Calculated properties

Task: estimate the r²SCAN result for the manganese rhenium nitride Mn15ReN16 (space group Im-3m).
Answer: bulk modulus 207 GPa

Q: What does r²SCAN give for Nd5NSe4 (space group R-3m)?
A: The bulk modulus is 87 GPa.

Q: What does r2SCAN+rVV10 give for GeSbSe2Br (space group R-3m)?
A: The bulk modulus is 32 GPa.

Q: What does GGA-PBEsol give for the calcium iridium germanide Ca2IrGe3 (space group P6/mmm)?
A: The bulk modulus is 64 GPa.

Task: estimate the r2SCAN+rVV10 result for the cesium silver lutetium chloride Cs2AgLuCl6 (space group Fm-3m).
Answer: bulk modulus 33 GPa

Task: estimate the r2SCAN+rVV10 result for Sr4SiTeSe (space group I2_12_12_1).
Answer: bulk modulus 34 GPa

Q: What does r²SCAN give for the magnesium zirconium nitride Mg2Zr6N9 (space group Cmcm)?
A: The bulk modulus is 221 GPa.

Task: estimate the r²SCAN result for ScHfC (space group Pnma).
Answer: bulk modulus 127 GPa

Q: What does r2SCAN+rVV10 give for Li2MgCl4 (space group Cmmm)?
A: The bulk modulus is 29 GPa.

Q: What does r²SCAN give for BaTmCuS3 (space group Cmcm)?
A: The bulk modulus is 61 GPa.

Q: What does r²SCAN give for the magnesium tin telluride Mg22SnTe24 (space group Amm2)?
A: The bulk modulus is 34 GPa.

Task: estimate the r2SCAN+rVV10 result for LaNbO4 (space group P2/c).
Answer: bulk modulus 149 GPa
As measured, LaNbO4 (C2/c) has a bulk modulus of 111 GPa (high-pressure study to 3.3 GPa).

Task: estimate the r2SCAN+D4 result for neodymium oxycyanamide (space group P-3m1).
Answer: bulk modulus 119 GPa

Task: estimate the r²SCAN result for Na4Al3HSi3O12 (space group P-43n).
Answer: bulk modulus 47 GPa

Q: What does r²SCAN give for intermetallic Ti12Co14Al33 (space group R-3m)?
A: The bulk modulus is 150 GPa.

Q: What does r²SCAN give for Y6ScMg22 (space group R3m)?
A: The bulk modulus is 43 GPa.

Task: estimate the r²SCAN result for intermetallic WPt8Cu (space group I4/mmm).
Answer: bulk modulus 264 GPa

Q: What does r2SCAN+rVV10 give for RbZr2OTeSe (space group P4/mmm)?
A: The bulk modulus is 48 GPa.

Task: estimate the r²SCAN result for the dysprosium ruthenium boride DyRuB2 (space group Pnma).
Answer: bulk modulus 196 GPa

Task: estimate the r²SCAN result for the sodium tantalum gallium phosphide Na10TaGaP6 (space group P2_1/c).
Answer: bulk modulus 33 GPa

Q: What does r²SCAN give for Mg2Sc2Zr6C3N7 (space group Pmmm)?
A: The bulk modulus is 216 GPa.

Q: What does r²SCAN give for lutetium dioxycarbonate (space group C2/c)?
A: The bulk modulus is 154 GPa.

Task: estimate the r²SCAN result for K3ScF6 (space group Ia-3).
Answer: bulk modulus 35 GPa

Q: What does r2SCAN+rVV10 give for RbLaTi2O6 (space group Pm-3m)?
A: The bulk modulus is 194 GPa.